Lu3CuO6 (P-1) by DD-r²SCANH+SOC => computed band gap Eg 2.26 eV
Ca2HfZrP4 (P2/m) by HISS => computed band gap Eg 0.00 eV
copper zinc silicon selenide (Cu2ZnSiSe4) (Pmn21) by HSE06 hybrid DFT => computed band gap Eg 1.69 eV [experiment: band gap 2.2 eV (orthorhombic, wurtzite-derived)]
MgScSe2 (P4/mmm) by DFT-LDA => computed band gap Eg 0.00 eV
1T-SnSe2 (P-3m1), +1.12% shear strain between [11-20] and [0001] by SCAN0 => computed band gap Eg 2.22 eV [experiment: unstrained SnSe2 (P-3m1): band gap 1.31 eV (indirect absorption edge at 5-300 K)]
In2Al5As6Bi (R3m) by r2SCAN meta-GGA => computed band gap Eg 0.00 eV
Nb3SeS8 (C2/m) by HISS => computed band gap Eg 0.00 eV
Cd4SSe3 (Pm), ε_biax = +1.6% in the (001) plane by HSE06 hybrid DFT => computed band gap Eg 1.52 eV
TaPtSe3Te (Cm), (100)-plane biaxial strain: -3.6%, cell clamped out of plane by HSE06+D3(BJ) => computed band gap Eg 0.00 eV
Ba2LaTaO6 (C2/m), ε_biax = -1% in the (001) plane by evGW0@r²SCAN => computed band gap Eg 5.36 eV
BaAs2Sb (C2/m) by ωB97X => computed band gap Eg 4.64 eV
SiGe (P-3m1) by MS2 => computed band gap Eg 0.51 eV [experiment: Si0.5Ge0.5 (alloy, amorphous): optical gap 1.45 eV (film, hydrogenated a-Si,Ge:H, about 50 at.% Ge, glow discharge, Tauc plot)]
InScB2N4 (I-42m), using the InGaB2N4 cell parameters by DD-RSH-CAM => computed band gap Eg 3.63 eV
Hg7Se6Te (R3m), using the Cd7Se6Te cell parameters by HSE06 hybrid DFT => computed band gap Eg 0.00 eV
GaAl4Sb5 (I-4m2) by HSEsol => computed band gap Eg 1.43 eV [experiment: Al0.8Ga0.2Sb (alloy, F-43m): band gap 1.49 eV (300 K, cast ingot, p-type 8.6e17 to 2.8e18 cm-3, optical)]
PbSn2ZnSeS3 (Cm) by HSE06 hybrid DFT => computed band gap Eg 1.54 eV
CoNiCu (P4mm) by HSE06 hybrid DFT => computed band gap Eg 0.00 eV
VTa4 (R-3m) by HSEsol+SOC => computed band gap Eg 0.00 eV
CaLa2Se3 (P-3m1) by HSE06 hybrid DFT => computed band gap Eg 0.00 eV
MgAl2Si2 (P-3m1) by DFT-LDA => computed band gap Eg 0.00 eV
NaBiTe2 (R-3m) by DFT (PBEsol) => computed band gap Eg 1.03 eV
BaSr2Te3 (P-3m1) by HSE06 hybrid DFT => computed band gap Eg 2.38 eV
Lu2C3N6 (C2/m) by HSE06 hybrid DFT => computed band gap Eg 3.58 eV
CsInTe (P3m1) by r²SCAN0 => computed band gap Eg 2.28 eV